Simulation summary

r2SCAN gives tetragonal iridium zinc germanide (Ir2ZnGe) (P4/mmm) a phonon-limited basal-plane resistivity at 300 K of 12.26 μΩ·cm, a c-axis electron-phonon resistivity at 300 K of 15.05 μΩ·cm, a λ_e-ph of 0.231 and an electronic mean free path at T = 300 K of 17.78 nm.
r2SCAN gives hexagonal intermetallic WPd3 (P63/mmc) a phonon-limited basal-plane resistivity at 300 K of 17.50 μΩ·cm, a c-axis electron-phonon resistivity at 300 K of 92.32 μΩ·cm, a λ_e-ph of 0.414 and an electronic mean free path at T = 300 K of 5.976 nm.
PBEsol predicts that hexagonal intermetallic Rh3Zn (P63/mmc) (with the lattice vectors of Cu3Zn) has a phonon-limited basal-plane resistivity at 300 K of 17.77 μΩ·cm, a c-axis electron-phonon resistivity at 300 K of 35.90 μΩ·cm, a λ_e-ph of 0.439 and an electronic mean free path at T = 300 K of 4.822 nm.
r2SCAN predicts that LaZnAuAg (R3m) has a phonon-limited basal-plane resistivity at 300 K of 38.49 μΩ·cm, a c-axis electron-phonon resistivity at 300 K of 120.9 μΩ·cm, a λ_e-ph of 0.909 and an electronic mean free path at T = 300 K of 2.651 nm.
r2SCAN gives TiNbAl2 (P4/mmm) a phonon-limited basal-plane resistivity at 300 K of 18.08 μΩ·cm, a c-axis electron-phonon resistivity at 300 K of 19.14 μΩ·cm, a λ_e-ph of 0.505 and an electronic mean free path at T = 300 K of 6.802 nm.
r2SCAN predicts that Sc2Ru4ZnGa (P4/mmm) has a phonon-limited basal-plane resistivity at 300 K of 42.73 μΩ·cm, a c-axis electron-phonon resistivity at 300 K of 44.65 μΩ·cm, a λ_e-ph of 1.007 and an electronic mean free path at T = 300 K of 1.890 nm.
r2SCAN predicts that Ir3Ga (P4/mmm) has a phonon-limited basal-plane resistivity at 300 K of 13.14 μΩ·cm, a c-axis electron-phonon resistivity at 300 K of 21.39 μΩ·cm, a λ_e-ph of 0.532 and an electronic mean free path at T = 300 K of 5.634 nm.
PBEsol predicts that rhombohedral zirconium nitride (R3m) has a phonon-limited basal-plane resistivity at 300 K of 29.55 μΩ·cm, a c-axis electron-phonon resistivity at 300 K of 54.78 μΩ·cm, a λ_e-ph of 0.207 and an electronic mean free path at T = 300 K of 12.72 nm. Experimentally, ZrN (Fm-3m) has an electron–phonon coupling constant of 0.627 (by McMillan's formula from the critical temperature). Experimentally, ZrN (fcc, Fm-3m) has a resistivity of 21 μΩ cm. Experimentally, ZrN (rock-salt, Fm-3m) has a resistivity of 13.6 μΩ cm (bulk, approximate).
PBEsol gives rhombohedral intermetallic LaPtNiZn (R3m) a phonon-limited basal-plane resistivity at 300 K of 17.91 μΩ·cm, a c-axis electron-phonon resistivity at 300 K of 40.20 μΩ·cm, a λ_e-ph of 0.316 and an electronic mean free path at T = 300 K of 7.218 nm.
r2SCAN gives LaPtGaN (P4/nmm) a phonon-limited basal-plane resistivity at 300 K of 26.47 μΩ·cm, a c-axis electron-phonon resistivity at 300 K of 51.28 μΩ·cm, a λ_e-ph of 0.633 and an electronic mean free path at T = 300 K of 6.664 nm.
PBEsol predicts that tetragonal intermetallic TiRuAuSn (I-4m2) (remark: doubtful) has a phonon-limited basal-plane resistivity at 300 K of 175.4 μΩ·cm, a c-axis electron-phonon resistivity at 300 K of 237.6 μΩ·cm, a λ_e-ph of 2.099 and an electronic mean free path at T = 300 K of 0.913 nm.
r2SCAN gives tetragonal intermetallic PtCuAgZn (P4mm) a phonon-limited basal-plane resistivity at 300 K of 5.242 μΩ·cm, a c-axis electron-phonon resistivity at 300 K of 4.715 μΩ·cm, a λ_e-ph of 0.219 and an electronic mean free path at T = 300 K of 21.85 nm.
PBEsol predicts that trigonal vanadium molybdenum nitride (VMoN) (P31m) has a phonon-limited basal-plane resistivity at 300 K of 53.20 μΩ·cm, a c-axis electron-phonon resistivity at 300 K of 42.06 μΩ·cm, a λ_e-ph of 0.730 and an electronic mean free path at T = 300 K of 2.237 nm.
r2SCAN gives tetragonal cobalt palladium silicide (Co2PdSi2) (P4/mbm) a phonon-limited basal-plane resistivity at 300 K of 22.72 μΩ·cm, a c-axis electron-phonon resistivity at 300 K of 12.09 μΩ·cm, a λ_e-ph of 0.276 and an electronic mean free path at T = 300 K of 7.627 nm.
r2SCAN gives hexagonal Nb2BSb (P63/mmc) (with the lattice vectors of Nb2BAs) a phonon-limited basal-plane resistivity at 300 K of 49.35 μΩ·cm, a c-axis electron-phonon resistivity at 300 K of 14.01 μΩ·cm, a λ_e-ph of 0.403 and an electronic mean free path at T = 300 K of 8.397 nm.
r2SCAN gives hexagonal intermetallic CdYZn4 (P6/mmm) a phonon-limited basal-plane resistivity at 300 K of 20.33 μΩ·cm, a c-axis electron-phonon resistivity at 300 K of 29.22 μΩ·cm, a λ_e-ph of 0.677 and an electronic mean free path at T = 300 K of 5.667 nm.
r2SCAN predicts that tetragonal intermetallic TaAgPtPd (I-4m2) has a phonon-limited basal-plane resistivity at 300 K of 40.19 μΩ·cm, a c-axis electron-phonon resistivity at 300 K of 145.8 μΩ·cm, a λ_e-ph of 0.644 and an electronic mean free path at T = 300 K of 3.432 nm.
r2SCAN predicts that Ta3W5 (I-4m2) has a phonon-limited basal-plane resistivity at 300 K of 4.397 μΩ·cm, a c-axis electron-phonon resistivity at 300 K of 5.468 μΩ·cm, a λ_e-ph of 0.189 and an electronic mean free path at T = 300 K of 21.83 nm.
r2SCAN predicts that trigonal tantalum titanium carbide (TaTiC) (P31m) has a phonon-limited basal-plane resistivity at 300 K of 107.5 μΩ·cm, a c-axis electron-phonon resistivity at 300 K of 105.4 μΩ·cm, a λ_e-ph of 0.556 and an electronic mean free path at T = 300 K of 2.558 nm.
PBEsol gives β-Sn (I41/amd) a phonon-limited basal-plane resistivity at 300 K of 8.731 μΩ·cm, a c-axis electron-phonon resistivity at 300 K of 14.46 μΩ·cm, a λ_e-ph of 0.792 and an electronic mean free path at T = 300 K of 8.962 nm. Measurements on Sn (I41/amd) find a resistivity of 9.9 μΩ cm (tetragonal, single crystal, in the basal plane, 293 K), a resistivity of 13.13 μΩ cm (tetragonal, single crystal, along c, 273 K) and an electron–phonon coupling constant of 0.71 (point-contact (transport-like) lambda, free-electron model, point-contact spectroscopy).
r2SCAN predicts that BaAgSi (P63/mmc) (on the lattice of BaCuSi) has a phonon-limited basal-plane resistivity at 300 K of 21.59 μΩ·cm, a c-axis electron-phonon resistivity at 300 K of 166.5 μΩ·cm, a λ_e-ph of 0.560 and an electronic mean free path at T = 300 K of 5.177 nm.
r2SCAN predicts that rhombohedral Sc2AsSe (R-3m) has a phonon-limited basal-plane resistivity at 300 K of 17.96 μΩ·cm, a c-axis electron-phonon resistivity at 300 K of 22.47 μΩ·cm, a λ_e-ph of 0.282 and an electronic mean free path at T = 300 K of 8.089 nm.
r2SCAN predicts that tetragonal intermetallic Zn5AuCu2 (I4/mmm) (with the lattice vectors of Pd5AuCu2) (remark: doubtful) has a phonon-limited basal-plane resistivity at 300 K of 7.239 μΩ·cm, a λ_e-ph of 0.458 and an electronic mean free path at T = 300 K of 12.94 nm.
r2SCAN predicts that hexagonal intermetallic MgRh5 (P-62m) (with the lattice vectors of MgCu5) has a phonon-limited basal-plane resistivity at 300 K of 21.12 μΩ·cm, a c-axis electron-phonon resistivity at 300 K of 13.73 μΩ·cm, a λ_e-ph of 0.194 and an electronic mean free path at T = 300 K of 8.502 nm.
r2SCAN gives tetragonal yttrium zirconium telluride (YZrTe) (P4/nmm) a phonon-limited basal-plane resistivity at 300 K of 16.36 μΩ·cm, a c-axis electron-phonon resistivity at 300 K of 51.62 μΩ·cm, a λ_e-ph of 0.281 and an electronic mean free path at T = 300 K of 10.03 nm.
r2SCAN gives trigonal hafnium zirconium nitride (HfZrN2) (P-3m1) a phonon-limited basal-plane resistivity at 300 K of 34.71 μΩ·cm, a c-axis electron-phonon resistivity at 300 K of 9.238 μΩ·cm, a λ_e-ph of 0.424 and an electronic mean free path at T = 300 K of 7.984 nm.
r2SCAN gives tetragonal strontium copper nickel phosphide (SrCuNiP2) (I-4m2) a phonon-limited basal-plane resistivity at 300 K of 22.48 μΩ·cm, a c-axis electron-phonon resistivity at 300 K of 22.50 μΩ·cm, a λ_e-ph of 0.309 and an electronic mean free path at T = 300 K of 8.734 nm.
r2SCAN gives tetragonal iridium palladium nickel germanide (IrPd2NiGe2) (P-4m2) a phonon-limited basal-plane resistivity at 300 K of 18.87 μΩ·cm, a c-axis electron-phonon resistivity at 300 K of 25.09 μΩ·cm, a λ_e-ph of 0.306 and an electronic mean free path at T = 300 K of 8.565 nm.
PBEsol gives Ag2LaSi2 (P4/mmm) a phonon-limited basal-plane resistivity at 300 K of 15.96 μΩ·cm, a c-axis electron-phonon resistivity at 300 K of 9.657 μΩ·cm, a λ_e-ph of 0.331 and an electronic mean free path at T = 300 K of 10.00 nm.
r2SCAN gives trigonal Ta2W3C2N3 (P3m1) a phonon-limited basal-plane resistivity at 300 K of 30.94 μΩ·cm, a c-axis electron-phonon resistivity at 300 K of 45.58 μΩ·cm, a λ_e-ph of 0.404 and an electronic mean free path at T = 300 K of 8.997 nm.
r2SCAN predicts that tetragonal magnesium rhodium boride (MgRh2B2) (I4/mmm) has a phonon-limited basal-plane resistivity at 300 K of 12.02 μΩ·cm, a c-axis electron-phonon resistivity at 300 K of 23.30 μΩ·cm, a λ_e-ph of 0.201 and an electronic mean free path at T = 300 K of 21.23 nm.
r2SCAN predicts that rhombohedral hafnium vanadium carbide (HfV2C2) (R-3m) has a phonon-limited basal-plane resistivity at 300 K of 19.98 μΩ·cm, a c-axis electron-phonon resistivity at 300 K of 24.99 μΩ·cm, a λ_e-ph of 0.235 and an electronic mean free path at T = 300 K of 9.744 nm.